Simulation summary

Crystal & Symmetry & Case & Functional & Remark & Result & experimental value \\
\hline
Li₂Co(CO₃)₂ & P2₁/c & - & r2SCAN+U & - & E_form -1.7 eV per atom & - \\
Y₃Zn₄Si₄ & Immm & - & r2SCAN & - & cell volume per atom 18 Å^3/atom & - \\
Rh₈Ir & I4/mmm & - & r2SCAN with the coupling to phonons & - & γ (r2SCAN) 34.98 mJ/(mol K²) & - \\
Sc₂GeTe₄ & C2/m & - & Boltzmann equation in r2SCAN & - & mean fractional phonon linewidth at T = 300 K from r²SCAN Boltzmann transport calculations 8.69 % & - \\
Y₃Sc₂Ge₃ & P6₃/mcm & - & r2SCAN & the magnetic order is undecided & maximum local moment m_max 0.15 Bohr magnetons; saturation magnetization 0.04 T; modulus of the electron spin polarization P(EF) 19 %; energetic preference for ferromagnetism over the lowest-lying alternative ordering 3 meV per magnetic atom & - \\
LuSnSbO₆ & P312 & temperature: 300, mass of: Lu, mass: 45.0 & Boltzmann equation in r2SCAN, with Lu's mass set to 45 & - & orientation-averaged phonon thermal conductivity at 300 K from the Boltzmann transport equation using r²SCAN and a modified mass for one element 15.11 W/(m·K); largest principal value of the r2SCAN BTE lattice thermal conductivity tensor at 300 K with the mass of one element artificially altered 17.21 W/(m·K); lowest directional κL at 300 K (r2SCAN, phonon BTE, mass of one element altered) 10.90 W/(m·K); κL,max/κL,min at 300 K (r²SCAN, BTE, mass of one element modified) 1.58; isotopically pure average lattice thermal conductivity at 300 K (r2SCAN, BTE, one element's mass changed) 15.38 W/(m·K); mean relative phonon linewidth at 300 K (BTE, r2SCAN, one element's mass changed) 0.94 % & - \\
ordered Bi₂Se₁.₅S₁.₅ (0 1 0) surface & Pmc2₁ & - & r2SCAN+rVV10 & - & surface energy 0.5 J/m² & - \\
Ti₂Nb₃Mo₄ (213̄3) surface & P3̄m1 & - & r2SCAN+rVV10 & - & work function 3.9 eV & - \\
La₄Co₂Sn₅ (1 0 1̄) surface & C2/m & - & r2SCAN & - & work function 3.0 eV & - \\
spinel MnFe₂O₄ & - & - & HSE06 & without scattering by spins & aa component of the lattice thermal conductivity tensor at 300 K (phonon Boltzmann equation, DFT-HSE06) 14.88 W/(m·K); κL along b at 300 K (BTE, HSE06) 14.88 W/(m·K); HSE06 lattice thermal conductivity κ_lat in the c direction at 300 K from the phonon Boltzmann equation 14.88 W/(m·K); HSE06-BTE average κ_lat at 300 K with no isotope scattering 14.90 W/(m·K); BTE-calculated κ_latt in the direction of easiest heat flow at 300 K (DFT-HSE06) 14.88 W/(m·K) & - \\
Fe4Ni5 & P4/mmm & - & r2SCAN & - & E_form -0.1 eV per atom & - \\
GeSe₂ & Fdd2 & - & r2SCAN's bands fitted to HSE06's (with spin-orbit coupling) & - & HSE06+SOC band gap of the bands used 2.42 eV & - \\
Sc₂O₂S & P6₃/mmc & - & a thermal average over PBEsol's bands (fitted to HSE06's) & - & conduction-band conductivity mass m*σ based on HSE06 band energies 0.767 m_e & - \\
Li₄Mn₃Fe₃Sb₂O₁₆ & P1 & - & r2SCAN+U & - & min ω_opt(Γ) 104 1/cm & - \\
LaPtAu₂ & C2/c & - & r2SCAN & - & crystal density 13.95 g/cm^3; energy above the lowest-energy combination of other phases 22 meV atom⁻¹; cohesive energy Ec 4.97 eV per atom; DOS at the Fermi level 0.33 per eV per atom & - \\
Ba₂Ni(OH)₆ & P2₁/c & - & r2SCAN+U & - & cell volume per atom 11 Å^3/atom & volume 10.58 Å³/atom (298 K, diffraction) \\